Compound & Symmetry & measured & Theory & Cell volume per atom [Å³/atom] \\
\hline
LiTh2N3 & R-3m & - & r²SCAN & 17 \\
PdNa9O5 & R3m & - & r²SCAN & 15 \\
PdMgSr & Pnma & - & PBE & 25 \\
WCs2Se4 & Fd-3m & - & r²SCAN & 41 \\
KNbS3 & Cmcm & - & r2SCAN+rVV10 & 26 \\
PbFeU6O16 & Imm2 & - & r2SCAN+U+rVV10 & 13 \\
PtSc & P63/mmc & PtSc (Pm-3m): volume = 17.48 Å³/atom (diffraction) & PBE & 20 \\
NdAgSe2 & P-421m & - & r2SCAN+rVV10 & 26 \\
LaAu2Sb & P63/mmc & - & r²SCAN & 24 \\
Fe3Mn6Se10 & C222 & - & r²SCAN & 25 \\
PbFCl-type strontium fluoroiodide & - & - & rev-vdW-DF2 & 27 \\
LuHfNbO6 & Pc & - & HSE06 & 12 \\
TlLu2 & P63/mmc & - & r²SCAN & 26 \\
TcCrBa2O6 & R-3m & - & r2SCAN+U & 13 \\
ZnNi4Th & F-43m & - & r²SCAN & 14 \\
Y2Cu2GaGe & P-6m2 & - & r²SCAN & 19 \\
PtNiFe2N & P4/mmm & - & PBE & 11 \\
In4Y3Eu & I4/mmm & - & r²SCAN & 27 \\
Na2ScInBr6 & Cmc21 & - & r2SCAN+rVV10 & 30 \\
PbAgSF & P63mc & - & r2SCAN+rVV10 & 21 \\
CuV2O6 & P-1 & - & PBE & 14 \\
Ni2FeSe4 & I-42m & - & r²SCAN & 22 \\
Pb2OI2 & C2/m & - & r2SCAN+rVV10 & 31 \\
rock-salt manganese monoxide & Fm-3m & volume = 10.97 Å³/atom (diffraction) & r2SCAN+U & 11 \\
FeLiSe2 & Pna21 & - & r2SCAN+rVV10 & 23 \\
shandite-type Ni3Sn2S2 & R-3m & volume = 16.25 Å³/atom (diffraction) & r2SCAN+rVV10 & 16 \\
CoMgB & P4/nmm & - & PBEsol & 11 \\
TiZrCl & P-3m1 & - & vdW-DF-cx & 20 \\
TcF6 (technetium hexafluoride) & R-3m & - & r2SCAN+rVV10 & 17 \\
PtFeLi3O5 & C2/m & - & r2SCAN+U & 9 \\
(C7H13N)(CBr4) & R3m & - & r2SCAN+D4 & 13 \\
Y2RuZn3 & P21/m & - & r²SCAN & 19 \\